DFT results

PBEsol run on KNa3H2O2Cl2 in #6 finished: mean electronic relative permittivity = 2.511, long-wavelength refractive index (mean over directions) = 1.585
PBEsol run on Ga4AlP5 in #82 finished: volume = 20.2 Å³/atom
r2SCAN run on SnPtO4 in #109 finished: mean distance to the nearest neighbour = 2.009 Å, lattice constant a = 6.564 Å, lattice constant c = 6.400 Å, mean distance from the Sn site to its 6 nearest neighbours = 2.046 Å
PBEsol run on CuAu3Sb8 in #12 finished: bulk modulus = 82 GPa
MS-B86bl run on LiTaTe2 in #194 finished: theoretical band gap = 0.68 eV
PBEsol run on La6Cu2SiGeSe14 in #143, uniaxially strained by -1.2% along [1-100] finished: theoretical smallest direct gap = 1.364 eV
r2SCAN+D3(BJ) run on Hf2ZrSiO8 in #82 (remark: doubtful: it includes the strain energy of another functional's geometry) finished: energy of mixing from Zr3SiO8 and Hf3SiO8 in the I-42m structure = -0.059 meV/atom
HSE06 run on MoWO6 in #2 finished: volume = 13.7 Å³/atom
PBEsol+SOC run on Y2Ru2Ga in #71 finished: density of states within about 0.2 eV of the Fermi level = 0.798 states/eV per atom
PET-MAD-S 1.6 (machine-learned potential) run on Pt2Ge2TeS in #4 finished: volume = 19.1 Å³/atom
PET-OMat-S (machine-learned potential) run on CaAg3Ge in #99 finished: elastic constant C44 = 25.34 GPa, Poisson's ratio (Hill average) = 0.363, longitudinal speed of sound in a polycrystal = 3.486 km/s, transverse speed of sound in a polycrystal = 1.615 km/s, elastic Debye temperature = 194.2 K
r2SCAN run on Mg2NbO3 in #12 finished: volume = 9.7 Å³/atom
PBEsol run on B5N3As2 in Amm2 finished: bulk modulus = 139 GPa
WC run on SrCdSn2O6 in #146 (remark: doubtful: it includes the strain energy of another functional's geometry) finished: formation energy = -1.99 eV/atom
r2SCAN+rVV10 run on ZnPbSSe in #187 finished: hole mass (harmonic mean over directions) = 0.232 m_e
PET-OMAD-S (machine-learned potential) run on ScInN2 in I41/amd finished: bulk modulus = 179 GPa
r2SCAN run on Ca2PdZnP2 in #187 finished: formation energy = -0.99 eV/atom
r2SCAN run on Pt4Si3Ge in #6, uniaxially strained by -1% along [001] finished: longest distance from Pt to its first shell of neighbours = 3.010 Å, mean transverse strain = 0.342 %
PET-OMAD-S (machine-learned potential) run on ZrGaGe2 in #139 (remark: without LO-TO splitting) finished: highest zone-center phonon frequency = 228 cm-1
HSEsol run on MgZnO2 in #59 finished: theoretical smallest direct gap = 4.660 eV; vs measured: MgZnO2 (alloy, P63mc): band gap 4.5 eV (film)
AM05 run on HfTaB4 in #191 finished: formation energy = -0.93 eV/atom
r2SCAN+SOC run on HfZrTa2Ge2 in #107 finished: volume = 18.4 Å³/atom
PBEsol run on Li3As (trilithium arsenide) in #194 finished: highest zone-centre vibration of the computed cell = 464.0 cm⁻¹
LDA+SOC run on Si2CGe in #186, -2.25% isotropic strain within the (0001) plane finished: density of states within about 0.2 eV of the Fermi level = 0.221 states/eV per atom